First-principles data

Crystal & Symmetry & System & measured & Theory & Remark & Result \\
\hline
HfScTa₂Ga₂ & Imma & - & - & PBEsol & doubtful & energy of mixing from ScTaGa and HfTaGa in the P4/nmm structure 17.08 meV/atom \\
MoPt₂Ni & P4/mmm & - & - & PBEsol+DMFT & - & largest lasting moment of a d shell in the paramagnet 0.692 μB; largest instantaneous moment of a d shell 1.937 μB; mass enhancement of the quasiparticles 1.423 \\
MgZn4S4Se & R3m & +2% biaxial strain in the (0001) plane & - & PBEsol & without LO-TO splitting & highest zone-center phonon frequency 375 cm⁻¹ \\
MoP2 & Cmc21 & - & - & SOGGA11 & - & density of states within about 0.2 eV of the Fermi level 0.171 states/eV per atom \\
ordered In₀.₇₅Al₀.₂₅P₀.₇₅Sb₀.₂₅ & R3m & - & - & PBEsol & - & elastic constant C13 37.38 GPa; elastic constant C33 118.1 GPa; elastic constant C44 26.97 GPa; Poisson's ratio (Hill average) 0.292; Vickers hardness (empirical estimate) 4.581 GPa; longitudinal speed of sound in a polycrystal 4.710 km/s \\
hR24-tungsten triboride & R-3m & - & - & r2SCAN & - & volume 9.1 Å³ per atom \\
CaClI & C2/m & under an applied pressure of 2 GPa & - & PBEsol+D3 & - & volume 29.8 Å³ per atom \\
CsKAgSb & Ama2 & - & - & HSE06 & - & highest zone-centre vibration of the computed cell 184.7 cm⁻¹; energy of mixing from K2AgSb and Cs2AgSb in the Cmcm structure 20.60 meV/atom \\
LiMgHgSb & F-43m & - & - & SCAN+rVV10 & doubtful: the gap is so narrow that the bands may be inverted & hole mass (harmonic mean over directions) 0.071 m_e \\
YZrO₂ & P4/mmm & - & - & HSE06 & - & calculated band gap 0.00 eV \\
ordered Al₀.₂₅Ga₀.₇₅N & Amm2 & - & - & PBEsol & - & highest zone-centre vibration of the computed cell 745.6 cm⁻¹; energy of mixing from GaN and AlN in the P42/mnm structure 5.071 meV/atom \\
TiGeO₄ & Cmmm & under an applied pressure of 10 GPa & - & PBEsol & - & calculated band gap 1.28 eV \\
Al₂AuZn₃ & R-3m & - & - & MACE-MPA-0 (machine-learned potential) & doubtful: the cell is unstable against strain in DFT & elastic constant C11 86.75 GPa; elastic constant C12 55.33 GPa; elastic constant C13 75.21 GPa; elastic constant C33 92.32 GPa; elastic constant C44 12.40 GPa \\
AgHg₂AlSe₄ & I-42m & - & - & LDA & doubtful: the gap is so narrow that the bands may be crossed or inverted & calculated smallest direct gap 0.078 eV \\
ordered In₀.₂₅Ga₀.₅Al₀.₂₅Sb₀.₂₅As₀.₇₅ & Amm2 & - & - & r2SCAN-L & - & energy of mixing from InGa2AlSb4 and InGa2AlAs4 in the Amm2 structure 44.56 meV/atom \\
MgThIBr₅ & Cm & - & - & r2SCAN+rVV10 & doubtful: it includes the strain energy of another functional's geometry & energy of mixing from MgThI6 and MgThBr6 in the P-31m structure 3.339 meV/atom \\
Au₄Se₄Br₃F & P1 & - & - & r2SCAN & doubtful & mean electronic relative permittivity 7.565; long-wavelength refractive index (mean over directions) 2.750 \\
rock-salt RbH & Fm-3m & - & volume = 27.35 Å³/atom (298 K, diffraction) & PBEsol & - & volume 26.0 Å³ per atom \\
magnesium gallium sulfide (MgGa₂S₄) & P-42m & - & MgGa2S4 (C2/c): volume = 20.81 Å³/atom (diffraction) & HSE06 & - & volume 22.2 Å³ per atom \\
Rb₃Cr₃Se₅S & Cm & - & - & r2SCAN & - & formation energy -1.11 eV per atom \\
SiGe₄C & P3m1 & under an applied pressure of 1.5 GPa & - & LDA & - & calculated band gap 0.00 eV \\
L11 PtCu & R-3m & +4.5% biaxial strain in the (11-20) plane, other dimensions held & - & PBEsol & - & density of states within about 0.2 eV of the Fermi level 0.472 states/eV per atom; mean Fermi velocity 6.985 10⁵ m/s; energy relative to the unstrained cell 76.42 meV/atom; mean in-plane stress, positive in tension 17.93 GPa \\
Ir₂PtCu₂Al₃ & Cmm2 & - & - & PBEsol & - & lattice constant a 5.487 Å; lattice constant b 7.167 Å; lattice constant c 5.474 Å; density 12.15 g/cm³; mean distance to the nearest neighbour 2.547 Å \\
Ti₃Cu & I4/mmm & - & Ti3Cu (P4/mmm): volume = 15.53 Å³/atom (diffraction) & PBEsol & - & volume 15.0 Å³ per atom \\
Ti₃Si & Pm-3m & - & - & AM05 & - & calculated band gap 0.00 eV \\
Pt₄Rh₆LiAu & I4/mmm & - & - & PBEsol & - & density of states within about 0.4 eV of the Fermi level 1.372 states/eV per atom; shear modulus (Hill average) 109.0 GPa; Young's modulus (Hill average) 283.5 GPa; elastic constant C11 359.5 GPa; elastic constant C12 174.7 GPa; elastic constant C13 186.7 GPa \\
ordered GaAs₀.₇₅Sb₀.₂₅ & P3m1 & - & GaAs0.75Sb0.25 (alloy, F-43m): band gap = 1.08 eV (film, 300 K, photoemission) & PBEsol+D3(BJ) & - & calculated band gap 0.00 eV \\
ordered CdSi₀.₅Ge₀.₅N₂ & I-4 & - & - & ωB97X & - & volume 12.4 Å³ per atom \\
LuB₂C₂ & I4/mcm & - & LuB2C2 (phase not stated): band gap = 0 eV (a metal, no gap) & r2SCAN & - & calculated band gap 0.00 eV \\
K₂InH₅ & P4/mmm & - & - & LDA & - & bulk modulus 21 GPa \\
BaSrSeSO₈ & P3m1 & under biaxial strain of -1% in the (10-10) plane & - & PBEsol & - & energy relative to the unstrained cell -0.002 meV/atom; mean in-plane stress, positive in tension -0.575 GPa \\
tetradymite-type Bi₂Se₂Te & - & applied [1-100]–[11-20] shear of +3.6% & - & r2SCAN+D3(BJ) & - & energy relative to the unstrained cell 3.429 meV/atom; shear stress 0.991 GPa \\